DFT results

## YScSi2 (Amm2)
r2SCAN results
bulk modulus K: 98 GPa

## Mg<sub>7</sub>Ga<sub>3</sub> (C2/m, no. 12)
r2SCAN results
bulk modulus K: 47 GPa

## BeZnSn<sub>2</sub>As<sub>4</sub> (I-42m, no. 121)
r2SCAN results
bulk modulus K: 66 GPa

## Ti<sub>3</sub>PdAu (I4mm, no. 107)
r2SCAN results
bulk modulus K: 140 GPa

## Li<sub>2</sub>BaMg<sub>2</sub>Si<sub>2</sub> (R-3m, no. 166)
r2SCAN results
bulk modulus K: 42 GPa

## La<sub>2</sub>PtCu<sub>3</sub> (Fmmm, no. 69)
r2SCAN results
bulk modulus K: 84 GPa

## C12H16CaK2N12O16 (C2/m)
r2SCAN+rVV10 results
bulk modulus K: 31 GPa

## MnPd<sub>2</sub>Zn (Pmmm, no. 47)
r2SCAN results
bulk modulus K: 151 GPa

## CaFe<sub>5</sub>O<sub>7</sub> (Cmcm, no. 63)
r2SCAN+U results
bulk modulus K: 158 GPa

## Y<sub>3</sub>CoNi (C2/m, no. 12)
r2SCAN results
bulk modulus K: 56 GPa

## NiCoMnS3 (P21/m)
r2SCAN+rVV10 results
bulk modulus K: 34 GPa

## InW<sub>4</sub>Se<sub>8</sub> (F-43m, no. 216)
r2SCAN results
bulk modulus K: 86 GPa

## Mg<sub>2</sub>ZrCo (P4mm, no. 99)
r2SCAN results
bulk modulus K: 63 GPa

## Sc6NiIr5 (Cmmm)
r2SCAN results
bulk modulus K: 167 GPa

## ZrNbFe (Amm2, no. 38)
r2SCAN results
bulk modulus K: 131 GPa

## Sc7In (Fm-3m)
r2SCAN results
bulk modulus K: 58 GPa

## Cr<sub>2</sub>Zn<sub>2</sub>Al<sub>7</sub> (C2/m, no. 12)
r2SCAN results
bulk modulus K: 95 GPa

## Sc<sub>3</sub>IrIn<sub>3</sub>Si<sub>2</sub> (P-62m, no. 189)
r2SCAN results
bulk modulus K: 104 GPa

## Ni4AlAs3 (P-6m2)
r2SCAN results
bulk modulus K: 149 GPa

## ScMg5Pt6 (Cmmm)
r2SCAN results
bulk modulus K: 139 GPa

## Cu2F3 (Imm2)
r2SCAN results
bulk modulus K: 38 GPa

## GdSb2 (Cmce)
r2SCAN+rVV10 results
bulk modulus K: 64 GPa

## Na<sub>2</sub>Cu<sub>2</sub>B<sub>12</sub>O<sub>21</sub> (C2/c, no. 15)
r2SCAN results
bulk modulus K: 34 GPa

## Ba<sub>5</sub>In<sub>3</sub>Ga<sub>2</sub>Sn (P-6m2, no. 187)
r2SCAN results
bulk modulus K: 31 GPa

## BeSe (P4<sub>2</sub>/mnm, no. 136)
r2SCAN results
bulk modulus K: 73 GPa
measured: BeSe (zincblende, F-43m): bulk modulus = 92 GPa

## Sr<sub>2</sub>IrSn<sub>8</sub> (P4/mmm, no. 123)
r2SCAN results
bulk modulus K: 58 GPa

## C<sub>4</sub>H<sub>16</sub>Ga<sub>2</sub>MnN<sub>4</sub>S<sub>4</sub> (C2/c, no. 15)
r2SCAN+rVV10 results
bulk modulus K: 23 GPa

## Rh3Zn2In2 (C2/m)
r2SCAN results
bulk modulus K: 119 GPa

## CaGeO3 perovskite (Pnma)
r2SCAN results
bulk modulus K: 199 GPa
measured: bulk modulus = 194 GPa (GdFeO3-type perovskite, isothermal, from high-pressure compression)

## CsSr2Cl5 (Immm)
r2SCAN+rVV10 results
bulk modulus K: 26 GPa

## Sc<sub>3</sub>Bi (I4/mmm, no. 139)
r2SCAN results
bulk modulus K: 64 GPa

## cubic Co<sub>3</sub>O<sub>4</sub>
r2SCAN+U results
bulk modulus K: 220 GPa
measured: bulk modulus = 190.5 GPa (polycrystal, 295 K, resonant ultrasound spectroscopy)